Calculated properties

| crystal | symmetry | case | method | remark | result | experiment |
|---|---|---|---|---|---|---|
| zinc gallium selenide (ZnGa2Se4) | P-42m | - | SCAN+rVV10 | - | computed widest gap near the Fermi level 1.548 eV; computed gap between filled and empty levels 1.548 eV | ZnGa2Se4 (defective stannite, I-42m): band gap 2.32 eV (single crystal, 298 K, optical absorption) |
| chalcopyrite ZnSnP2 | I-42d | - | LMBJ | - | computed widest gap near the Fermi level 1.622 eV; computed gap between filled and empty levels 1.622 eV | band gap 1.45 eV (298 K) |
| Ti-Co compound Ti5Co7 | P-3m1 | - | DFT (r2SCAN) | doubtful | bulk modulus 156 GPa | - |
| CsLiCl2 | P4/nmm | Se substituting for Cl (6-fold site), 1 in 16 | optB88-vdW | doubtful: it includes the strain energy of another functional's geometry | substitution energy 3.6 eV | - |
| strontium calcium zinc phosphide SrCaZnP2 | Cmc21 | - | SOGGA11 | - | computed widest gap near the Fermi level 0.984 eV; computed gap between filled and empty levels 0.984 eV | - |
| LaCoAl | C2/m | (010) surface, 6.6 Å film | DFT (r2SCAN) | - | mean distance to the nearest neighbour 2.370 Å; distance between the film's outermost nuclei 4.875 Å; shortest distance between two atoms 2.301 Å | - |
| Ni-Cu compound Ni7Cu2 | P-31m | - | hybrid DFT (HSE06) | doubtful: it includes the strain energy of another functional's geometry | energy of formation 0.0 eV/atom | - |
| Pd6CuGa | P4/mmm | neutral Cu-on-Pd antisite (site 1 of 2), 32-atom cell | WC | - | density of states within about 0.4 eV of the Fermi level 0.893 states/eV per atom | - |